Calculated properties

crystal  symmetry  experiment  method  enthalpy of formation [eV atom⁻¹]
SmScRu2Si2  Pmn2_1, No. 31  -  r2SCAN  -0.8
Ta3SiBi2  P1  -  r2SCAN+rVV10  -0.2
Ag5SbPON  P1, No. 1  -  r2SCAN+rVV10  -0.4
Rh2Sn6Ge  P-3m1, No. 164  -  r2SCAN  -0.2
CoNi2P  Pnma, No. 62  -  r2SCAN+rVV10  -0.3
lanthanum ferrite (LaFeO3)  Cmcm, No. 63  LaFeO3 (Pnma): formation enthalpy = -1351 kJ/mol (compiled experimental thermochemistry)  r2SCAN  -2.7
TiRu3O6  R3, No. 146  -  r2SCAN+U  -1.6
LaYMgO4  P2_1/c, No. 14  -  r2SCAN  -3.5
V2Mn2C  P4/mmm  -  r2SCAN  -0.3
CoHf2Se6  C2/m, No. 12  -  r2SCAN+rVV10  -1.1
BiCuInSe4  Imma, No. 74  -  r2SCAN+rVV10  -0.4
Ga2HfO3  P21/c  -  r2SCAN  -2.5
MgCd2ZnTe4  I-4  -  r2SCAN  -0.7
Ag2TeO2  R-3m  -  r2SCAN+rVV10  -0.5
MnReN2  R3m, No. 160  -  r2SCAN  -0.2
tin ditelluride (SnTe2)  P-3m1, No. 164  -  r2SCAN+rVV10  -0.1
Ag4PtSe3  C2/c  -  r2SCAN+rVV10  -0.2
bismuth nickel manganese oxide (Bi2NiMnO6)  R3, No. 146  -  r2SCAN+U  -1.5
Tc5RuSb  P2_1/m, No. 11  -  r2SCAN  0.0
BaSn2AsN  P-1  -  r2SCAN  -0.5
Hf4Zr3GeO16  P-42m, No. 111  -  HSE06  -3.4
Ba2GaSe3  C2  -  r2SCAN  -1.7
YInHfTe5  Pnma  -  r2SCAN+rVV10  -1.0
Cu2Au2TiO4  R-3m, No. 166  -  r2SCAN+U  -1.2